Computed values

1. D022 Al3Ti, +1.5% biaxial strain in the (001) plane, other dimensions held: DFT-PBE wavenumber of the lowest-lying optical phonon at the Brillouin zone centre (negative if imaginary) 191.1 cm-1
2. BaMgS2 (barium magnesium sulfide) (space group P4/mmm): DFT-PBE mean atomic volume 27.2 Å^3/atom
3. TiMoN (titanium molybdenum nitride) (space group I41md): DFT-PBEsol ΔEf -0.96 eV per atom
4. AgI (silver iodide) (space group F-43m): DFT-PBEsol electron band mass 0.15 m₀ [expt.: AgI (phase not stated): electron mass = 0.53 m_e (weighted average over directions)]
5. cubic TaC, +1% biaxial strain in the (001) plane, other dimensions held: DFT-PBEsol near-Fermi-level density of states (DOS, window half-width ≈ 0.2 eV) 0.320 states/eV per atom, average Fermi velocity 9.443 10⁵ m/s, orientationally averaged unscreened plasma frequency 8.191 eV, basal-plane Drude plasma energy ħω_p 8.191 eV, c-axis unscreened plasma energy 8.189 eV, mean ρ0 × λ over crystal directions 7.009 10⁻¹⁶ Ω m² [expt.: unstrained TaC (Fm-3m): plasma energy = 7.9 eV (fit to optical phase data)]
6. ordered ZnS0.5Te0.5 (space group P-4m2): DFT-PBEsol unit-cell edge length a 4.051 Å, unit-cell parameter c 5.688 Å, calculated density 5.165 g/cm^3, average nearest-neighbor distance ⟨dNN⟩ 2.427 Å, minimum distance from Zn to its nearest neighbors 2.373 Å, largest Zn–ligand distance in the first coordination shell 2.586 Å
7. intermetallic AgCuAl2 (space group P4/mmm): EAM (force field) (remark: doubtful: it relaxed to a cell whose proportions differ from the given one's by over 8%; without LO-TO splitting) highest-frequency Γ mode without LO–TO splitting 283 cm-1
8. AlGaBAs3 (space group P3m1), +3% biaxial strain in the (11-20) plane: WC mean atomic volume 20.7 Å^3/atom